First-principles data

With DFT (PBEsol), we obtain for TaNb4N5 (R-3m, #166) (8 GPa) a volume of 10.3 Å³/atom.
With DFT-LDA, we obtain for MoCoSi (P-62m, #189) (+0.75% axial strain in the [11-20] direction) a density of states within about 0.2 eV of the Fermi level of 1.143 states/eV per atom.
With PBE+D3(BJ), we obtain for Al4Se3S (P3m1, #156) (+0.5% axial strain in the [11-20] direction) a mean transverse strain of -0.112 %.
With MACE-MPA-0 (machine-learned potential), we obtain for CaHgBi (P-62m, #189) a formation energy of -0.49 eV/atom.
Calculations on Li2LuCl5 (I4/m, #87) with DFT-LDA yield a volume of 21.3 Å³/atom.
With DFT (PBEsol), we obtain for MnP-type FeAs (Pnma, #62) (ε_biax = +3% in the (001) plane) a magnetic moment of 0.00 μB/atom.
With SevenNet-0 (machine-learned potential), we obtain for Sr2Zn3As2O2 (I4/mmm) a formation energy of -1.31 eV/atom.
Calculations on YCuAl (P-62m, #189) with DFT (PBEsol) yield a density of states within about 0.2 eV of the Fermi level of 0.540 states/eV per atom.
Calculations on SiHfSe4 (Cmmm, #65) with revTPSS (remark: doubtful: it includes the strain energy of another functional's geometry) yield a formation energy of -0.66 eV/atom.
With HSE06@PBE, we obtain for Hf3SnO8 (P-4m2, #115) (12 GPa) a calculated smallest direct gap of 4.399 eV.
With DFT (PBEsol), we obtain for TiZrO4 (Cmmm, #65) (using the HfZrO4 cell parameters) (remark: without LO-TO splitting) a highest zone-center phonon of 695 cm-1. Experimentally, unstrained TiZrO4 (zirconium titanate, Zr/Ti disordered, Pbcn) has a highest zone-centre phonon of 790 cm⁻¹ (powder, Raman spectroscopy).
Calculations on hexagonal Na3Sb (P63/mmc, #194) (8 GPa) with HSE06@PBE yield a calculated band gap of 1.81 eV. In experiments on Na3Sb (α, P63/mmc) at ambient pressure, the band gap is 1.1 eV.
Calculations on WMoN (R3m, #160) with DFT-LDA yield a volume of 11.7 Å³/atom.
With DFT (PBEsol), we obtain for ScTiPt2 (Amm2, #38) a volume of 16.7 Å³/atom.
With DFT (PBEsol), we obtain for Ag2Co3 (R-3m, #166) a magnetic moment of 1.00 μB/atom.
Calculations on ZnVAsO6 (Cm, #8) with revTPSS (remark: doubtful: it includes the strain energy of another functional's geometry) yield a formation energy of -1.56 eV/atom.
Calculations on AgAuCu3Al5 (Cm, #8) (ε_biax = -1% in the (100) plane) with PET-OMat-S (machine-learned potential) yield a volume of 15.3 Å³/atom.
With r2SCAN meta-GGA, we obtain for CdAl4O7 (C2/c, #15) (+2.4% axial strain in the [100] direction) an electron effective mass of 0.42 m_e.
With DFT (PBEsol), we obtain for NdRh3C (Pm-3m, #221) a lowest optical phonon at the zone centre (negative if imaginary) of 49.16 cm⁻¹.
Calculations on Be3CdO4 (Pm, #6) (ε_biax = +3% in the (001) plane) with HSE06@PBE yield a calculated smallest direct gap of 3.538 eV.
With r2SCAN meta-GGA, we obtain for Sr5V3Cr2O15 (P-3m1, #164) a largest spin moment on one atom of 2.660 μB.
With DFT (PBE), we obtain for Sn3Ge5 (Pm, #6) a formation energy of 0.07 eV/atom.
Calculations on K2Na3Ag3Se4 (Cm, #8) with r2SCAN meta-GGA yield a calculated smallest direct gap of 1.337 eV.
With r2SCAN meta-GGA, we obtain for BaSrZr2O6 (P4/mmm, #123) (ε_biax = +1.2% in the (001) plane) a lattice constant a of 4.228 Å, a lattice constant c of 8.308 Å, a density of 5.627 g/cm³, a mean distance to the nearest neighbour of 2.263 Å, a shortest distance from Sr to its first shell of neighbours of 2.928 Å and a longest distance from Sr to its first shell of neighbours of 2.990 Å.
Calculations on CSi5 (P-3m1, #164) with GFN1-xTB (tight binding) yield a lowest optical phonon at the zone centre (negative if imaginary) of -39.08 cm⁻¹.
Calculations on beta-Sn3N4 with DFT (PBE) yield a density of 5.696 g/cm³, a mean distance to the nearest neighbour of 2.052 Å, a lattice constant a of 8.941 Å, a lattice constant c of 3.471 Å and a mean distance from the Sn site to its 4 nearest neighbours of 2.060 Å. Measurements on Sn3N4 (γ, spinel, Fd-3m) find a density of 7.42 g/cm³.
With PET-OMat-S (machine-learned potential), we obtain for SnSi9 (R3m, #160) (remark: without LO-TO splitting) a highest zone-center phonon of 494 cm-1.
With r2SCAN meta-GGA, we obtain for MgAs2O6 (Cmmm) (remark: doubtful: it includes the strain energy of another functional's geometry) a formation energy of -1.67 eV/atom.
With DFT (PBEsol), we obtain for Bi2RuFeO6 (R3, #146) (+0.8% axial strain in the [0001] direction) a magnetic moment of 0.39 μB/atom.
With DFT-LDA, we obtain for a sheet of HfZrS4 (-1% biaxial strain in its plane) an electron affinity of 5.54 eV.
With DFT-LDA, we obtain for WMoS3Se (P3m1, #156) (ε_biax = -0.8% in the (0001) plane) a volume of 17.3 Å³/atom.
Calculations on Nb3WC4 (Pm-3m) with DFT (PBEsol) yield a volume of 10.8 Å³/atom.